Calculated properties

* RuPt [P4/mmm]: vdW-DF-C09 volume per atom 14.2 Å³/atom
* SnSi7C2Ge6 [R3m], +1.6% biaxial strain in the (0001) plane: BEEF-vdW volume per atom 20.4 Å³/atom
* HfMo2CrN4 [No. 156]: PBEsol volume per atom 9.8 Å³/atom
* Co3Cu4 [No. 160]: PBEsol volume per atom 10.9 Å³/atom
* C3H5AuClN [P21/m]: HSE06+D3 volume per atom 12.9 Å³/atom
* Y2ScInN4 [No. 5]: r2SCAN volume per atom 13.4 Å³/atom
* Ga3AlPAs3 [No. 25], -3% uniaxial strain along [100]: PBEsol volume per atom 21.7 Å³/atom
* Zn2Si2PSb2As [P1]: PET-MAD-S 1.6 (machine-learned potential) volume per atom 23.7 Å³/atom
* CSi5 [No. 21], +4.5% biaxial strain in the (010) plane: GFN1-xTB (tight binding) volume per atom 18.6 Å³/atom
* PdIn [No. 191]: r2SCAN volume per atom 20.3 Å³/atom
* C8H12N4 [P-1], -2.4% uniaxial strain along [001]: HSE06+D3 volume per atom 9.3 Å³/atom [expt.: unstrained C8H12N4 (P-1): volume = 9.86 Å³/atom (183 K, diffraction)]
* CuPd5 [No. 155]: r2SCAN volume per atom 14.6 Å³/atom
* Pt4NiCd [P4/mmm]: MACE-MPA-0 (machine-learned potential) volume per atom 15.5 Å³/atom
* MgFeIrSn [F-43m]: MS-B86bl volume per atom 15.6 Å³/atom
* SnV2S5Te [No. 156]: rev-vdW-DF2 volume per atom 19.9 Å³/atom
* LaMoN3 [P21/m], -2% biaxial strain in the (001) plane: PBEsol volume per atom 16.3 Å³/atom
* SrO [Pm-3m]: r2SCAN volume per atom 15.0 Å³/atom [expt.: SrO (Fm-3m): volume = 17.18 Å³/atom (diffraction)]
* HgZn6Se7 [No. 160]: Stillinger-Weber (force field) volume per atom 23.5 Å³/atom
* RbBaCl3 [No. 127]: HSE06 volume per atom 39.3 Å³/atom
* C6H2Ga2Cl2O4 [No. 2], +1.6% uniaxial strain along [100]: rVV10 volume per atom 13.1 Å³/atom
* ZnCu4In [No. 216]: PET-OMat-S (machine-learned potential) volume per atom 14.2 Å³/atom
* Ru2NiCuAl2 [No. 99], -1% uniaxial strain along [100]: r2SCAN volume per atom 12.6 Å³/atom
* Ni2AgIn4 [No. 166]: AM05 volume per atom 19.5 Å³/atom
* Fe3MnSi4 [No. 146]: r2SCAN volume per atom 11.1 Å³/atom
* Ca2Au5Al2 [No. 123], +1% biaxial strain in the (100) plane: PBEsol volume per atom 19.9 Å³/atom
* CdAl4SbAs3Se [No. 6], +2.25% biaxial strain in the (100) plane: r2SCAN volume per atom 25.9 Å³/atom
* Sr3C [No. 67], at 1.5 GPa: PBEsol volume per atom 31.6 Å³/atom
* Sc6WO12 [R-3], +1.2% biaxial strain in the (0001) plane: r2SCAN volume per atom 11.6 Å³/atom [expt.: unstrained Sc6WO12 (R-3): volume = 11.66 Å³/atom (diffraction)]
* Pd9NiCu2 [No. 123]: PET-OMat-S (machine-learned potential) volume per atom 14.4 Å³/atom
* ZrIr6Al [P4/mmm]: r2SCAN volume per atom 14.8 Å³/atom
* Co4PtAl5 [No. 123], +0.8% biaxial strain in the (001) plane: SevenNet-l3i5 (machine-learned potential) volume per atom 12.3 Å³/atom
* TiCo6Ge6 [No. 191], -1% uniaxial strain along [11-20]: PBEsol volume per atom 12.4 Å³/atom